With HSE06@PBE, we obtain for monoclinic MoSTe (Cm) a calculated smallest direct gap of 1.470 eV.
With LDA, we obtain for rock-salt AgI a calculated smallest direct gap of 2.571 eV. As measured, AgI (wurtzite, P63mc) has a band gap of 2.8 eV (300 K).
Calculations on a 2D sheet of monoclinic SnPtS₂Se₂ (Pm) (1L nanosheet) with LDA yield a calculated smallest direct gap of 1.391 eV.
Calculations on AlOCl (Pmmn) with HSE06@PBE yield a calculated smallest direct gap of 7.629 eV.
With GGA-PBE, we obtain for a (100)-oriented surface of orthorhombic GaAl₂Sb₂As (Imm2) (8.6 Å slab) a calculated smallest direct gap of 1.101 eV.
With HSE06@PBE, we obtain for monoclinic In₃Se₂S (Cm) a calculated smallest direct gap of 0.986 eV.
With LDA, we obtain for a (110)-oriented surface of zinc-blende GaN (F-43m) (6.4 Å slab) a calculated smallest direct gap of 1.802 eV. As measured, bulk GaN (zincblende, F-43m) has a band gap of 3.3 eV (0 K, direct).
With HSE06@PBE, we obtain for a (110)-oriented surface of c-BN (10.3 Å slab) a calculated smallest direct gap of 4.615 eV. When BN (hexagonal (layered), P63/mmc) is measured, the smallest direct gap is 6.42 eV (film, 300 K, photocurrent excitation spectroscopy).
Calculations on a (0001)-oriented surface of sapphire (Al₂O₃) (8.7 Å slab) with GGA-PBE yield a calculated smallest direct gap of 4.696 eV. Measurements on bulk Al2O3 (sapphire, R-3c) find a band gap of 9.0 eV (300 K).
Calculations on a 2D sheet of β-InSe (2L) with HSE06@PBE yield a calculated smallest direct gap of 1.781 eV. Measurements on InSe (P63/mmc) find a band gap of 1.34 eV (as the energy of the lowest free exciton, at 17 K, by optical absorption, on a single crystal).
With HSE03, we obtain for a (110)-oriented surface of tetragonal PbSn₄Se₅ (I4/mmm) (12.0 Å slab) a calculated smallest direct gap of 0.914 eV.
Calculations on a 2D sheet of rhombohedral BiSbSeTe₂ (R3m) (1L nanosheet) with r2SCAN+D3(BJ) yield a calculated smallest direct gap of 1.137 eV.
Calculations on orthorhombic GaNbO₄ (Cmmm) with HSE06@PBE yield a calculated smallest direct gap of 3.518 eV.
With HSEsol, we obtain for a (010)-oriented surface of orthorhombic B₃SbAs₂ (Imm2) (10.5 Å slab) a calculated smallest direct gap of 1.911 eV.
Calculations on a (100)-oriented surface of monoclinic Zn₆SeTe₅ (C2) (12.7 Å slab) with HSE06@PBE yield a calculated smallest direct gap of 2.449 eV.
Calculations on a (11-20)-oriented surface of trigonal AlYO₃ (P3m1) (5.0 Å slab) with HSE06@PBE yield a calculated smallest direct gap of 5.105 eV.